First-principles data

Task: estimate the TM result for AgInSn (space group C2/m, monoclinic) (remark: doubtful: it includes the strain energy of another functional's geometry).
Answer: energy of formation 0.06 eV/atom

Task: estimate the hybrid DFT (HSE06) result for Sc3CuAu (space group P2/m, monoclinic).
Answer: energy of formation -0.37 eV/atom

Q: What does DFT (r2SCAN) give for RbAlSe2O8 (space group P-3m1) (at 8 GPa)?
A: The mean electron mass is 0.51 m_e.

Q: What does DFT (LDA) give for ordered HgIn0.5Al0.5Cl2 (space group Cm, monoclinic) (remark: doubtful: it includes the strain energy of another functional's geometry)?
A: The energy of formation is -1.02 eV/atom.

Task: estimate the M11 result for ordered Sc0.2Al0.8N (space group Immm, orthorhombic) (-3.6% biaxial strain parallel to (001)).
Answer: median energy of the optical transitions 17.00 eV

Task: estimate the PET-OMat-S (machine-learned potential) result for V15Fe (space group Cmmm).
Answer: bulk modulus 176 GPa
Experiment gives V15Fe (alloy, Im-3m) a bulk modulus of 172 GPa (ultrasonic pulse-echo).

Task: estimate the DFT-PBEsol result for Hf4CN3 (space group Cmmm, orthorhombic).
Answer: energy of formation -1.77 eV/atom

Q: What does DFT-PBEsol give for keatite (SiO2) (space group P43212) (+1.5% uniaxial strain along [001], other dimensions held)?
A: The mean distance to the nearest neighbour is 1.618 Å, the shortest distance from O to its first shell of neighbours is 1.614 Å and the longest distance from O to its first shell of neighbours is 1.626 Å.

Q: What does DFT (LDA) give for Hf2VWC4 (space group C2/m) (on the lattice of Hf2NbWC4)?
A: The density of states within about 0.2 eV of the Fermi level is 0.395 states/eV per atom.

Task: estimate the DFT (r2SCAN) result for CsGeBiCl6 (space group P312, trigonal).
Answer: volume 36.8 Å³/atom

Task: estimate the hybrid DFT (HSE06) result for ordered Ta0.5Nb1.5PtSi2 (space group Cm, monoclinic).
Answer: computed band gap 0.00 eV

Task: estimate the hybrid DFT (HSE06) result for Sr3Mg4Y (space group P4/mmm, tetragonal) (remark: without LO-TO splitting).
Answer: top optical phonon 196 cm-1

Q: What does hybrid DFT (HSE06) give for Al5NAs2Bi2 (space group R3m)?
A: The computed band gap is 0.00 eV.

Task: estimate the GFN1-xTB (tight binding) result for 4H-SiC (space group P63mc) (+1.5% shear strain between [1-100] and [11-20]) (remark: doubtful).
Answer: mean electron mass 0.54 m_e
As measured, unstrained SiC (4H, P63mc) has an electron mass of 0.4 m_e (per valley with 3 valleys, used for Richardson constant on (0001)).

Q: What does BEEF-vdW give for MoPt2Se4Te2 (space group Cm, monoclinic) (remark: doubtful: it includes the strain energy of another functional's geometry)?
A: The energy of formation is -0.24 eV/atom.

Task: estimate the PET-MAD-S 1.6 (machine-learned potential) result for Ga7Bi3As2Sb2 (space group R3m, rhombohedral).
Answer: shear modulus (Hill average) 29.49 GPa, Young's modulus (Hill average) 73.72 GPa, elastic constant C11 91.76 GPa, elastic constant C12 29.35 GPa, elastic constant C13 24.75 GPa and elastic constant C33 100.7 GPa